We ran rSCAN on the (110) face of zincblende magnesium selenide (4.2 Å thick film) and found that its valence band maximum below the vacuum level is 6.76 eV.
When A15 Nb3Ga is calculated with GGA-PBE, the density of states N(E) averaged over approximately EF ± 0.4 eV is 1.246 states/eV per atom.
When the (010) face of Ti2CoCu (P21/m, monoclinic) (9.0 Å thick film) is calculated with r²SCAN (remark: doubtful: it includes the strain energy of another functional's geometry), the surface energy γ is 2.20 J m⁻².
In experiments on ZnSnO3 (R-3), the optical gap is 3.7 eV (at an unstated temperature, by optical absorption). We ran HSE06@PBE on zinc tin trioxide (C2/m, monoclinic) and found that its calculated band gap is 2.76 eV.
When the (100) face of ordered ReNi2Ga0.5Al0.5 (C2/m, monoclinic) (10.6 Å thick film) is calculated with GGA-PBEsol, the vacuum work function is 4.85 eV.
When B2 CoFe (Pm-3m) is calculated with GGA-PBEsol (remark: doubtful: it includes the strain energy of another functional's geometry), the formation energy from the elements is 0.00 eV atom⁻¹.
When Cu2Ni3Sn2 (C2/m, monoclinic) is calculated with GGA-PBE, the minimum atomic pair distance r_min is 2.430 angstrom.
When an arsenic substitutional on tellurium in a sheet of TiPtSe3Te (x_As = 12.5%) is calculated with GGA-PBEsol, the density of states N(E) averaged over approximately EF ± 0.4 eV is 0.245 states/eV per atom.